DFT results

formula, symmetry, system, experiment, method, volume [Å³ per atom]
orthorhombic perovskite SrZrO3, "Pnma, No. 62", uniaxial strain ε = -1.2% along [100], unstrained SrZrO3 (Pnma): volume = 13.79 Å³/atom (diffraction), DFT-HSE06, 13.7
K2NaGeOF5, I4mm, +0.75% biaxial strain in the (110) plane, -, DFT-HSE06, 14.5
FeNi, "R-3m, No. 166", -, FeNi (P4/mmm): volume = 11.49 Å³/atom (diffraction), EAM (force field), 11.2
Nb2Co2In, "P4/mbm, No. 127", -, -, DFT-PBEsol, 14.9
ordered In2.5Ga0.5AlNP3, "Cm, No. 8", -, -, MACE-MPA-0 (machine-learned potential), 21.5
CoNiAgCu, Pmm2, -1% uniaxial strain along [001], -, DFT-PBEsol, 12.3
Mn2Hg3Se2Te3, "C2/m, No. 12", -, -, DFT-PBEsol, 23.7
SrHg2Ga2, P4/nmm, -1% biaxial strain in the (110) plane, -, DFT-PBEsol, 23.0
Ba2CoOsO6, Fm-3m, -, -, SevenNet-0 (machine-learned potential), 13.7
Mg4TiAg5, "P4/mmm, No. 123", -, -, DFT-r2SCAN, 17.8
C26H18Se2, "P-1, No. 2", at a pressure of 1 GPa, "C26H18Se2 (P-1) at ambient pressure: volume = 11.06 Å³/atom (292 K, diffraction)", r2SCAN+D3(BJ), 9.7
LiMgPtPb, F-43m, -, -, DFT-HSE06, 17.8